Calculated properties

Q: What does r2SCAN give for BaNb4O6 (P4/mmm)?
A: The a-axis length is 4.191 Å, the c-axis length is 8.215 Å, the density is 6.961 g/cm3 and the ⟨dNN⟩ is 2.166 Å.
Experimentally, BaNb4O6 (P4/mmm) has a = 4.182, c = 8.213 Å (X-ray diffraction).

Task: estimate the r2SCAN+D3(BJ) result for C8H5ClN4 (P-1) (at 4.5 GPa).
Answer: a-axis length 3.368 Å, cell length b 9.310 Å, c-axis length 10.80 Å, density 1.993 g/cm3, ⟨dNN⟩ 1.214 Å and shortest bond length from N to its first coordination sphere 1.318 Å
Experimentally, C8H5ClN4 (P-1) has a = 3.755, b = 10.098, c = 11.314 Å (187 K, X-ray diffraction, on the paper's own axes).

Task: estimate the HSE06 result for AgPS (Pnma).
Answer: a-axis length 12.01 Å, cell length b 3.538 Å, c-axis length 5.912 Å, density 4.521 g/cm3, ⟨dNN⟩ 2.186 Å and shortest bond length from P to its first coordination sphere 2.057 Å

Task: estimate the PBEsol result for CoPt5 (Cmmm).
Answer: a-axis length 3.850 Å, cell length b 11.60 Å, c-axis length 3.866 Å, density 19.90 g/cm3 and ⟨dNN⟩ 2.689 Å

Task: estimate the r2SCAN result for Lu3ScSb4 (Pm-3m).
Answer: a-axis length 6.032 Å, density 7.997 g/cm3, ⟨dNN⟩ 3.016 Å, shortest bond length from Sc to its first coordination sphere 3.016 Å and maximum distance from Sc to its first-shell neighbors 3.016 Å

Q: What does r2SCAN give for In3P2As (I-4m2)?
A: The a-axis length is 4.226 Å, the c-axis length is 17.90 Å, the density is 5.000 g/cm3 and the ⟨dNN⟩ is 2.577 Å.

Q: What does r2SCAN+D3(BJ) give for C10H4N4S4 (P21/c)?
A: The a-axis length is 5.820 Å, the cell length b is 5.766 Å, the c-axis length is 17.19 Å, the density is 1.814 g/cm3, the ⟨dNN⟩ is 1.306 Å and the angle β between the conventional lattice vectors a and c is 101.8 °.
Experiment gives it a = 5.814, b = 5.81, c = 17.366 Å (single crystal, 291 K, single-crystal X-ray diffraction, on the paper's own axes).

Q: What does r2SCAN give for ZrPtGe (Pnma) (+0.5% biaxial strain in the (001) plane)?
A: The a-axis length is 6.727 Å, the cell length b is 4.008 Å, the c-axis length is 7.670 Å, the density is 11.53 g/cm3, the ⟨dNN⟩ is 2.618 Å and the shortest bond length from Ge to its first coordination sphere is 2.531 Å.
Experimentally, ZrPtGe (Pnma) has a = 6.658, b = 3.975, c = 7.665 Å (powder XRD, on the paper's own axes).

Q: What does PBEsol give for Cs2AgBiCl6 (cesium silver bismuth chloride) (I4/mmm)?
A: The a-axis length is 7.546 Å, the c-axis length is 10.66 Å, the density is 4.354 g/cm3 and the ⟨dNN⟩ is 2.871 Å.

Q: What does r2SCAN+rVV10 give for HfZrPtTe6 (P3m1)?
A: The a-axis length is 3.991 Å, the c-axis length is 19.10 Å, the density is 7.752 g/cm3 and the ⟨dNN⟩ is 2.826 Å.

Q: What does HSE06 give for Y3InS6 (Cmc21) (-2.25% uniaxial strain along [100])?
A: The a-axis length is 10.44 Å, the cell length b is 13.44 Å, the c-axis length is 6.608 Å, the density is 4.110 g/cm3, the ⟨dNN⟩ is 2.568 Å and the shortest bond length from S to its first coordination sphere is 2.422 Å.

Task: estimate the r2SCAN result for ZnTa2O6 (C2) (-1.2% biaxial strain in the (001) plane).
Answer: a-axis length 9.827 Å, cell length b 3.804 Å, c-axis length 6.388 Å, density 7.850 g/cm3, ⟨dNN⟩ 1.879 Å and shortest bond length from O to its first coordination sphere 1.804 Å

Q: What does r2SCAN give for Ni3O4 (Cmmm)?
A: The a-axis length is 5.830 Å, the cell length b is 7.890 Å, the c-axis length is 2.857 Å, the density is 6.066 g/cm3, the ⟨dNN⟩ is 1.911 Å and the shortest bond length from O to its first coordination sphere is 1.871 Å.

Q: What does r2SCAN give for cubic magnesium germanide?
A: The a-axis length is 6.354 Å, the density is 3.139 g/cm3, the ⟨dNN⟩ is 2.752 Å and the minimum distance from Mg to any other atom is 2.752 Å.
Experimentally, it has a = 6.38 Å (300 K) and a density of 3.08 g/cm³ (antifluorite).

Q: What does HSE06+D3 give for C4Br2F6Te (C2/c)?
A: The a-axis length is 9.507 Å, the cell length b is 11.92 Å, the c-axis length is 9.230 Å, the density is 2.977 g/cm3, the ⟨dNN⟩ is 1.586 Å and the angle β between the conventional lattice vectors a and c is 106.5 °.

Q: What does r2SCAN give for Ca4ZnSe5 (R-3m)?
A: The a-axis length is 4.118 Å, the c-axis length is 50.35 Å, the density is 4.182 g/cm3 and the ⟨dNN⟩ is 2.891 Å.

Q: What does r2SCAN give for TiMo7 (Cmmm) (-2% biaxial strain in the (100) plane)?
A: The a-axis length is 3.201 Å, the cell length b is 4.410 Å, the c-axis length is 17.38 Å, the density is 9.740 g/cm3, the ⟨dNN⟩ is 2.695 Å and the shortest bond length from Mo to its first coordination sphere is 2.688 Å.

Q: What does HSE06+D3 give for SnGeSSe3 (P21/m) (+1.5% biaxial strain in the (100) plane)?
A: The a-axis length is 6.229 Å, the cell length b is 3.714 Å, the c-axis length is 12.82 Å, the density is 5.155 g/cm3, the ⟨dNN⟩ is 2.542 Å and the shortest bond length from Ge to its first coordination sphere is 2.430 Å.

Q: What does r2SCAN give for Ba2RuFeO6 (I4/mmm)?
A: The a-axis length is 5.680 Å, the c-axis length is 8.037 Å, the density is 6.757 g/cm3 and the ⟨dNN⟩ is 2.158 Å.

Q: What does PBEsol give for BaMg5Ga2 (Immm)?
A: The a-axis length is 4.476 Å, the cell length b is 8.147 Å, the c-axis length is 10.74 Å, the density is 3.376 g/cm3 and the ⟨dNN⟩ is 2.832 Å.

Task: estimate the HSE06 result for Fe3As2O8 (P-1).
Answer: a-axis length 5.205 Å, cell length b 5.409 Å, c-axis length 6.777 Å, density 4.423 g/cm3, ⟨dNN⟩ 1.750 Å and shortest bond length from As to its first coordination sphere 1.666 Å

Task: estimate the r2SCAN result for Hf4Ti2SiGe3 (Amm2) (+1.2% uniaxial strain along [100]).
Answer: a-axis length 3.783 Å, cell length b 9.711 Å, c-axis length 9.689 Å, density 9.852 g/cm3, ⟨dNN⟩ 2.625 Å and shortest bond length from Ge to its first coordination sphere 2.516 Å

Task: estimate the r2SCAN result for V8Pt (I4/mmm).
Answer: a-axis length 8.883 Å, c-axis length 3.054 Å, density 8.305 g/cm3 and ⟨dNN⟩ 2.553 Å

Q: What does r2SCAN give for Nb2Mo2CN3 (P3m1) (at 4.5 GPa)?
A: The a-axis length is 2.907 Å, the c-axis length is 11.46 Å, the density is 8.545 g/cm3, the ⟨dNN⟩ is 2.172 Å, the shortest bond length from C to its first coordination sphere is 2.212 Å and the maximum distance from C to its first-shell neighbors is 2.217 Å.

Task: estimate the HSE06 result for CsGeBiI6 (P312).
Answer: a-axis length 7.843 Å, c-axis length 8.773 Å, density 4.179 g/cm3 and ⟨dNN⟩ 3.124 Å

Q: What does r2SCAN give for MoWCoNi2Si4 (P1)?
A: The a-axis length is 3.684 Å, the cell length b is 5.582 Å, the c-axis length is 6.938 Å, the density is 7.549 g/cm3 and the ⟨dNN⟩ is 2.331 Å.

Q: What does PBEsol give for SmNiO3 (samarium nickelate) (Pm-3m) (started as Pm-3m)?
A: The a-axis length is 3.729 Å, the density is 8.232 g/cm3, the ⟨dNN⟩ is 2.019 Å and the minimum distance from Ni to any other atom is 1.865 Å.

Q: What does r2SCAN give for PbTiO3 (PTO) (P21/m)?
A: The a-axis length is 6.208 Å, the cell length b is 3.846 Å, the c-axis length is 6.684 Å, the density is 6.569 g/cm3, the ⟨dNN⟩ is 1.920 Å and the angle β between the conventional lattice vectors a and c is 106.2 °.
When PbTiO3 (tetragonal, P4mm) is measured, the density is 7.94 g/cm³ (calculated from crystal structure).

Task: estimate the PBEsol result for TaNb2Co8Al (R3m) (+1% uniaxial strain along [0001]).
Answer: a-axis length 4.653 Å, c-axis length 23.09 Å, density 9.955 g/cm3, ⟨dNN⟩ 2.446 Å, shortest bond length from Al to its first coordination sphere 2.718 Å and maximum distance from Al to its first-shell neighbors 2.854 Å

Task: estimate the r2SCAN result for VCrB2 (Amm2).
Answer: a-axis length 2.927 Å, cell length b 2.974 Å, c-axis length 7.895 Å, density 6.019 g/cm3, ⟨dNN⟩ 1.981 Å and shortest bond length from Cr to its first coordination sphere 2.185 Å

Q: What does r2SCAN+D3(BJ) give for C7H10O5 (P21) (at 3 GPa)?
A: The a-axis length is 4.879 Å, the cell length b is 7.397 Å, the c-axis length is 9.225 Å, the density is 1.742 g/cm3, the ⟨dNN⟩ is 1.142 Å and the shortest bond length from O to its first coordination sphere is 0.990 Å.

Task: estimate the PBEsol result for 413 MAX phase Ti4AlN3 (-1.2% biaxial strain in the (0001) plane).
Answer: a-axis length 2.930 Å, c-axis length 23.42 Å, density 4.968 g/cm3, ⟨dNN⟩ 2.155 Å, shortest bond length from N to its first coordination sphere 2.040 Å and maximum distance from N to its first-shell neighbors 2.109 Å
As measured, unstrained Ti4AlN3 (P63/mmc) has a = 2.99, c = 23.37 Å and a density of 4.76 g/cm³.